DFT results

compound & symmetry & functional & volume [Å³/atom] & measured \\
\hline
olivine-type lithium lutetium silicate & - & r2SCAN & 11.6 & - \\
double perovskite Sr2NdSbO6 & - & r2SCAN & 14.8 & - \\
Sc5AsS5 & C2/m, monoclinic & r2SCAN & 19.7 & - \\
hexagonal GST-225 & - & r2SCAN+rVV10 & 29.9 & - \\
Na2ZnBr4 & Pnma, orthorhombic & r2SCAN+rVV10 & 28.7 & volume 29.81 Å³/atom (diffraction) \\
AsP5 & Cm, monoclinic & r2SCAN+rVV10 & 20.7 & - \\
Sc3InS6 & R3, rhombohedral & r2SCAN & 21.5 & - \\
GeAs4S8 & F-43m, cubic & r2SCAN & 22.8 & - \\
TiO2-II & Pbcn & r2SCAN & 10.2 & TiO2 (P42/mnm): volume 10.38 Å³/atom (diffraction) \\
CaLu2O4 & Pnma & r2SCAN & 13.1 & volume 13.29 Å³/atom (diffraction) \\
HoCu3Fe4O12 & Im-3, cubic & r2SCAN+U & 9.9 & volume 9.78 Å³/atom (300 K, diffraction) \\
BaSr2S3 & P-3m1, trigonal & r2SCAN+rVV10 & 29.0 & - \\